compound; space group; case; theory; remark; result; experiment
SnSTe; #156; +1% [0001] uniaxial strain; r²SCAN+D3(BJ); -; V/N 27.5 Å³ per atom; -
Sb4S3SeTe2; -; sheet, +1% uniaxial strain along a shortest lattice vector; DFT (LDA); doubtful; electron affinity χ 4.70 eV; -
TaC2 (tantalum carbide); #191; -; DFT (PBE); -; "mass density 12.29 g/cm3; mean nearest-neighbour distance 2.052 Å; a-axis lattice constant 3.242 Å; c-axis length 3.042 Å; average of the 3 shortest interatomic distances from the C site 1.872 Å"; -
Zn2PdAl; F-43m; -; revPBE; -; "density of states N(E) averaged over approximately E_F ± 0.2 eV 0.209 states/eV per atom; average Fermi velocity 12.62 10⁵ m/s"; -
SiGe; #51; +2.4% [001] uniaxial strain; DFT (PBEsol); -; V/N 21.7 Å³ per atom; -
NbSbO5; #9; -; HSE06@PBE; -; calculated E_g (direct) 3.776 eV; -
Sn2Pb2Se2TeS; #123; -; PET-MAD-S 1.6 (machine-learned potential); -; formation energy from the elements -0.48 eV/atom; -
sodium bismuth titanate; #146; -0.8% [0001] uniaxial strain; WC; -; calculated band gap 2.72 eV; unstrained NaBiTi2O6 (alloy, R3c): band gap = 3.26 eV (diffuse reflectance)